First-principles data

[DFT-PBE] LiFeAs (lithium iron arsenide) (P4/nmm), (100) slab, 3.8 Å thick film: magnetic moment = 0.71 μB/atom
[DFT-PBEsol] Al2PSb (R3m), (11-20) surface, 10.3 Å film: electron affinity = 4.63 eV
[HSE06@PBE] SnPtS2Se2 (P2/m): theoretical largest eigenvalue gap in the neighborhood of the Fermi level = 1.265 eV, theoretical HOMO-LUMO gap = 1.265 eV
[r2SCAN+D3(BJ)-ATM] half-Heusler ScPtSb (F-43m), Hf substituting for Sc, 1 in 16: substitution energy = 1.59 eV
[r2SCAN+D3(BJ)] WMoSe4 (tungsten molybdenum selenide) (C2/m): ΔH_f = -0.69 eV per atom
[DFT-HSE06] (11-20) Ca2SeTe surface (R-3m), 8.7 Å thick film: theoretical direct gap E_g,dir = 2.665 eV
[PET-OMat-S (machine-learned potential)] FeCo2NiB2 (iron cobalt nickel boride) (Fmm2): ΔH_f = -0.25 eV per atom
[HSE06@PBE] (110) SiSn surface (F-43m), slab thickness 10.7 Å, H-passivated: theoretical direct gap E_g,dir = 1.687 eV
[PET-OMat-S (machine-learned potential)] Cs2SnGeCl6 (P4/mmm): bulk modulus K = 24 GPa
[DFT-PBEsol] YSc2AlN4 (yttrium scandium aluminum nitride) (R3m): lattice parameter a = 3.176 Å, unit-cell edge length c = 30.86 Å
[DFT-PBEsol] AgBiMo2O8 (I-4): mass density = 6.736 g/cm³, average nearest-neighbor distance = 1.889 Å, lattice parameter a = 5.253 Å, unit-cell edge length c = 11.38 Å, mean interatomic distance between molybdenum and its 4 nearest neighbouring atoms = 1.776 Å
[DFT-r2SCAN] CuPt-ordered InGaP2 (R3m), neutral P vacancy (next to 3 Ga and 1 In), 28-atom cell: mean radial displacement of the defect's first coordination shell (positive outward) = -0.101 Å, maximum host-atom displacement = 0.798 Å
[DFT-PBE] Sc2AlGaO6 (scandium aluminum gallium oxide) (R3): effective mass of electrons = 0.61 m₀
[DFT-PBEsol] TaN (tantalum(III) nitride) (P-62m), (10-10) slab, 16.5 Å thick film: work function φ = 4.45 eV [lab value: TaN (phase not stated): work function = 4.3 eV (film, approximate, gate metal)]
[HSE06@PBE] SnGe3AsS2Cl (Pm), 2D sheet, 1 ML: theoretical direct gap E_g,dir = 1.101 eV
[DFT (LDA)] Au-Cd-Sn compound AuCdSn8 (C222): theoretical E_g = 0.00 eV
[PET-OMAD-S (machine-learned potential)] ZnSiN2 (zinc silicon nitride) (P3m1): G_VRH = 97.45 GPa, Young's modulus (Voigt–Reuss–Hill average) = 248.1 GPa, C11 = 326.5 GPa, C12 = 123.6 GPa, C13 = 86.72 GPa, C33 = 393.0 GPa
[PBE+D3(BJ)] Bi2Sb4Te9 (Cm), 2D sheet, 2 layers thick (remark: doubtful): electron affinity = 4.35 eV
[DFT-PBE] (010) fergusonite yttrium orthoniobate surface, 5.5 Å thick film: E_vac − E_VBM = 6.81 eV
[rSCAN] 2H-molybdenum(IV) telluride (P63/mmc), 2D sheet, 3 layers thick: electron affinity = 4.03 eV [lab value: MoTe2 (P63/mmc): electron affinity = 4.14 eV (film, 5.6 nm, UPS valence edge combined with the Tauc gap)]
[DFT-PBEsol] Zr2Co2BiSb (zirconium cobalt bismuth antimonide) (R3m), point defect Sn_Bi, site fraction 1/4: theoretical largest eigenvalue gap in the neighborhood of the Fermi level = 0.934 eV, theoretical HOMO-LUMO gap = 0.000 eV
[DFT (LDA)] BaSrTiSnO6 (Pmm2), point defect V_O⁰ (next to 1 Ti), 30-atom simulation cell: net μ_spin per cell = 1.996 μB, highest spin moment of any atom = 0.316 μB
[DFT-PBE] (001) α-cristobalite silicon(IV) oxide surface (P41212), 8.5 Å thick film (remark: doubtful: it includes the strain energy of another functional's geometry): specific surface energy = 1.98 J/m2 [lab value: SiO2 (amorphous): mean surface energy = 0.27 J/m² (surface enthalpy)]
[rev-vdW-DF2] GeSb2S4 (R3m): lattice parameter a = 3.865 Å, unit-cell edge length c = 37.66 Å